First-principles data

inyoite (CaB₃O₃(OH)₅·4H₂O) by r2SCANh → a-axis lattice constant 8.314 angstrom, cell length b 12.028 angstrom, c 10.556 angstrom, angle β between lattice vectors a and c 114.05 deg
Hf₅Sn₃ in P6₃/mcm by r2SCAN+rVV10 → a-axis lattice constant 8.378 angstrom, c 5.682 angstrom; vs experimental value: a = 8.39 Å (Mn5Si3 type)
Ca₃ZrSi₂O₉ in P2₁/c by r2SCANh → a-axis lattice constant 7.362 angstrom, cell length b 10.162 angstrom, c 10.412 angstrom, angle β between lattice vectors a and c 91.10 deg
Tl₂Cu₂SnS₄ in Ibam by r2SCAN → a-axis lattice constant 5.288 angstrom, cell length b 11.493 angstrom, c 13.603 angstrom; vs experimental value: a = 5.379, b = 11.268, c = 13.413 Å (175 K, diffraction, on the paper's own axes)
anglesite (PbSO4) in Pnma by vdW-DF3-opt2 → a-axis lattice constant 8.446 angstrom, cell length b 5.408 angstrom, c 6.968 angstrom; vs experimental value: a = 8.48 Å (synchrotron powder XRD, on the paper's own axes)
Heusler Cu₂NiSn by B3LYP → a-axis lattice constant 6.146 angstrom; vs experimental value: a = 5.92 Å (Cu2AlMn type (L21))
B2 cesium auride by LDA → a-axis lattice constant 4.046 angstrom; vs experimental value: a = 4.263 Å (CsCl type)
corundum-type Ti2O3 in R-3c by PBE+D3 → a-axis lattice constant 5.068 angstrom, c 13.881 angstrom; vs experimental value: a = 5.155, c = 13.61 Å (corundum)